Calculated properties

We ran r2SCAN on PdNi2Si2 (palladium nickel silicide) [I4/mmm, tetragonal] (at 2 GPa) and found that its volume is 12.8 Å³/atom.

We ran PBEsol on Sn2Pb2SeTe3 [Cmmm, orthorhombic] (at 3 GPa) and found that its volume is 29.4 Å³/atom.

We ran MEAM (force field) on intermetallic Mg5Y [P4/mmm, tetragonal] (remark: doubtful: it relaxed to a cell whose proportions differ from the given one's by over 8%) and found that its volume is 24.0 Å³/atom.

We ran PBEsol on intermetallic MnPd8 [I4/mmm, tetragonal] (-0.5% biaxial strain in the (110) plane) and found that its volume is 14.4 Å³/atom.

We ran r²SCAN+D3(BJ) on C4H10Br2CuN10 [P-1, triclinic] (at 8 GPa) and found that its volume is 8.6 Å³/atom. As measured, C4H10Br2CuN10 (P-1) at ambient pressure has a volume of 11.06 Å³/atom (295 K, diffraction).

We ran HSE06+D3(BJ) on OsO2F4 [P6_1, hexagonal] (+0.5% biaxial strain in the (0001) plane) and found that its volume is 14.5 Å³/atom.

When intermetallic Sc2Fe2CoAl [C2/m, monoclinic] (+2% biaxial strain in the (100) plane) is calculated with PBEsol, the volume is 14.4 Å³/atom.

We ran r2SCAN on Al3P2As [C2/m] (Immm order) and found that its volume is 16.7 Å³/atom.

When post-perovskite magnesium metagermanate (at 4 GPa) is calculated with HSE06, the volume is 8.9 Å³/atom. In experiments on MgGeO3 (C2/c) at ambient pressure, the volume is 10.88 Å³/atom (293 K, diffraction).

When In3Al3P4As2 [P3m1, trigonal] (+1% biaxial strain in the (0001) plane) is calculated with HSE06, the volume is 24.1 Å³/atom.

We ran r2SCAN on SrSn4Se4S [Immm] and found that its volume is 27.6 Å³/atom.

When In3GaAs3P [P4/mmm, tetragonal] is calculated with PBEsol, the volume is 21.1 Å³/atom.

When C24H28N2O4 [C2/c, monoclinic] (at 1 GPa) is calculated with rVV10, the volume is 8.4 Å³/atom. Experimentally, C24H28N2O4 (C2/c) at ambient pressure has a volume of 9.47 Å³/atom (173 K, diffraction).

We ran PBEsol on chalcopyrite magnesium silicon nitride and found that its volume is 10.6 Å³/atom.

When Ti3MoC4 (titanium molybdenum carbide) [R-3m, rhombohedral] is calculated with r2SCAN, the volume is 10.2 Å³/atom.

When Nb4PbGaC2 [P-6m2] is calculated with PET-MAD-S 1.6 (machine-learned potential), the volume is 15.5 Å³/atom.

When BaTi2AlO6 (barium titanium aluminum oxide) [Cm, monoclinic] (-1% uniaxial strain along [001]) is calculated with PBEsol, the volume is 11.0 Å³/atom.

We ran OFR2 on intermetallic TiCoPtAl [F-43m, cubic] and found that its volume is 13.7 Å³/atom.

We ran PBEsol on Cs2K2Zn4Sb3P [Cm, monoclinic] (+0.8% uniaxial strain along [001]) and found that its volume is 31.2 Å³/atom.

We ran r²SCAN+D3(BJ) on C11H7AuIN [P-1, triclinic] (at 4 GPa) and found that its volume is 10.5 Å³/atom. When C11H7AuIN (P-1) at ambient pressure is measured, the volume is 13.35 Å³/atom (296 K, diffraction).

When CsBaP (cesium barium phosphide) [F-43m, cubic] is calculated with PET-OMAD-S (machine-learned potential), the volume is 40.0 Å³/atom.

When Ba2CuAgSb2 [P-6m2] (-1% uniaxial strain along [11-20]) is calculated with HSE06, the volume is 30.7 Å³/atom.

When Pb4SSeTe2 [P2/m, monoclinic] is calculated with HSE06, the volume is 31.1 Å³/atom.

When Ni4Mo3WSe16 (nickel molybdenum tungsten selenide) [C2, monoclinic] is calculated with PBEsol, the volume is 18.4 Å³/atom.